Simulation summary

ZnGaON (Pmc2₁) | r²SCAN | rigidity modulus: 66 GPa | elastic modulus: 175 GPa
Cu2ZnSiTe4 (I-4) | HSE06 | magnetization M: 0.00 μ_B/atom
Cs16NaLi7Ta8O32 (P1), (10-1) surface | r²SCAN | surface energy γ: 0.22 J/m²
TaZn₂Ga (P4/mmm) | r²SCAN | hyperbolic bandwidth: 0.00 eV | C* (CIE L*C*h): 5 | CIE L*: 74 | color coordinate a*: -3 | b* color value (+ yellow, − blue): -4 | smallest principal plasma frequency ħω_p: 5.17 eV
Rb₂ThSe₃ (C2/m) | r2SCAN+rVV10 | calculated band gap: 2.95 eV
Ti₆Sn₂O (P3̄m1) | r2SCAN, from the Fermi surface | average plasma frequency: 2.01 eV
YB₂C₂ (P4/mbm) | linear response in r2SCAN | λep (r2SCAN): 0.49; vs experiment: electron–phonon coupling constant = 0.4 (polycrystal, by McMillan's formula, McMillan formula with Tc = 1.0 K)
Cu2BeGeS4 (I-42m) | Boltzmann equation in r2SCAN | relative coherence contribution to the lattice thermal conductivity at 300 K (BTE, r2SCAN): 2.00 % | anisotropy factor κ_lat(max)/κ_lat(min) at T = 300 K from the BTE with the r2SCAN meta-GGA: 1.09 | κ_lat along the lowest-conductivity axis (T = 300 K, BTE, r²SCAN): 8.69 W m-1 K-1 | mean ratio of phonon line width to phonon frequency at 300 K (DFT-BTE, r2SCAN): 2.10 % | isotropic average of the lattice thermal conductivity at 300 K at the r2SCAN level: 9.22 W m-1 K-1